Computed values

[DFT-HSE06] stannite Cu2HgGeS4, Pb_{Ge} defect, 1 in 4: theoretical largest gap near E_F = 0.661 eV, theoretical electronic gap between occupied and empty levels = 0.661 eV; vs expt.: undoped Cu2HgGeS4 (high-temperature orthorhombic, Pmn21): band gap 1.6 eV
[DFT-HSE06] chalcopyrite ZnSnP2 (I-42d), Br substituting for P, 12.5% Br: theoretical largest gap near E_F = 0.650 eV, theoretical electronic gap between occupied and empty levels = 0.650 eV; vs expt.: undoped ZnSnP2 (chalcopyrite, I-42d): band gap 1.66 eV (at Γ)
[r2SCAN+D3(BJ)] Zr3GeO8 (No. 121), Ir_{Ge} defect, 1 in 4: theoretical largest gap near E_F = 1.204 eV, theoretical electronic gap between occupied and empty levels = 1.204 eV
[DFT-r2SCAN] HfNiSi (No. 166), Zr_{Hf} defect (10-fold site), 25% Zr: theoretical largest gap near E_F = 0.272 eV, theoretical electronic gap between occupied and empty levels = 0.272 eV
[DFT-HSE06] Hg4Se3Te (Pmn21): theoretical largest gap near E_F = 0.251 eV, theoretical electronic gap between occupied and empty levels = 0.251 eV
[DFT (LDA)] 2H-CuAlO2 (P63/mmc), Sc substituting for Cu, 1 in 8: theoretical largest gap near E_F = 0.981 eV, theoretical electronic gap between occupied and empty levels = 0.094 eV
[r2SCAN+D3(BJ)] Li5HF4 (No. 166): theoretical largest gap near E_F = 6.040 eV, theoretical electronic gap between occupied and empty levels = 6.040 eV
[DFT-r2SCAN] stannite Cu2HgSiTe4 (I-42m), Ru substituting for Si, 1 in 5: theoretical largest gap near E_F = 0.465 eV, theoretical electronic gap between occupied and empty levels = 0.465 eV
[DD-RSH-CAM] EuBrI (Pnma), Cl substituting for Br, 1 in 8: theoretical largest gap near E_F = 4.375 eV, theoretical electronic gap between occupied and empty levels = 4.375 eV, net spin magnetic moment per cell = 56 μB, maximum atom-resolved spin moment = 7.001 μB
[DFT-r2SCAN] PbZn3S4 (No. 215), Li_{Zn} defect, 1 in 12: theoretical largest gap near E_F = 1.285 eV, theoretical electronic gap between occupied and empty levels = 0.000 eV
[PBEsol+D3(BJ)] Mg2Zn5S7 (R3m): theoretical largest gap near E_F = 2.430 eV, theoretical electronic gap between occupied and empty levels = 2.430 eV
[LDA+U] chalcopyrite-type ZnSiP2: theoretical largest gap near E_F = 1.222 eV, theoretical electronic gap between occupied and empty levels = 1.222 eV; vs expt.: band gap 2.08 eV (300 K, pseudodirect, reflectance spectra)
[DFT-HSE06] RbGaF3 (No. 1), neutral Cu_{i} defect, 30-atom cell: theoretical largest gap near E_F = 2.182 eV, theoretical electronic gap between occupied and empty levels = 1.496 eV, net spin magnetic moment per cell = 1 μB, maximum atom-resolved spin moment = 0.140 μB
[PBE0+SOC] SnSb2Te4 (R-3m), Y substituting for Sb, 12.5% Y: theoretical largest gap near E_F = 1.046 eV, theoretical electronic gap between occupied and empty levels = 1.046 eV
[DFT-HSE06] Na2AgP (Cmcm), neutral Ag interstitial, 32-atom cell: theoretical largest gap near E_F = 1.196 eV, theoretical electronic gap between occupied and empty levels = 0.000 eV
[DFT-PBEsol] Fr2AgBiCl6 (No. 225), Zn_{Bi} defect, 1 in 4: theoretical largest gap near E_F = 1.561 eV, theoretical electronic gap between occupied and empty levels = 0.000 eV
[DFT-PBEsol] Rb2CuBr3 (No. 62), S_{Br} defect (site 1 of 3), 1 in 24: theoretical largest gap near E_F = 1.904 eV, theoretical electronic gap between occupied and empty levels = 0.000 eV
[DD-r2SCANH] HfSi2O6 (C2/c), Sn substituting for Si, 25% Sn: theoretical largest gap near E_F = 7.931 eV, theoretical electronic gap between occupied and empty levels = 7.931 eV
[TPSSh] Al5P2Sb3 (I-4m2): theoretical largest gap near E_F = 1.266 eV, theoretical electronic gap between occupied and empty levels = 1.266 eV
[MS-B86bl] K2RuBr6 (No. 12), neutral H_{i} defect, 36-atom cell: theoretical largest gap near E_F = 0.709 eV, theoretical electronic gap between occupied and empty levels = 0.047 eV
[DFT-HSE06] chalcopyrite CuAlS2 (No. 122), B_{Al} defect, 12.5% B: theoretical largest gap near E_F = 3.220 eV, theoretical electronic gap between occupied and empty levels = 3.220 eV; vs expt.: undoped CuAlS2 (I-42d): band gap 3.5 eV (optical absorption and thermoreflectance)
[DFT-PBEsol] antifluorite Li2O, Si_{O} defect, 1 in 16 (remark: doubtful): theoretical largest gap near E_F = 1.867 eV; vs expt.: undoped Li2O (Fm-3m): optical gap 6.6 eV (optical absorption)
[DFT-PBEsol] Ga6Al2NP7 (No. 6), neutral V_{Ga} defect (site 6 of 6), 32-atom cell: theoretical largest gap near E_F = 0.652 eV, theoretical electronic gap between occupied and empty levels = 0.000 eV
[DFT-HSE06] KClF2 (No. 166), Br_{Cl} defect, 1 in 8: theoretical largest gap near E_F = 4.837 eV, theoretical electronic gap between occupied and empty levels = 4.837 eV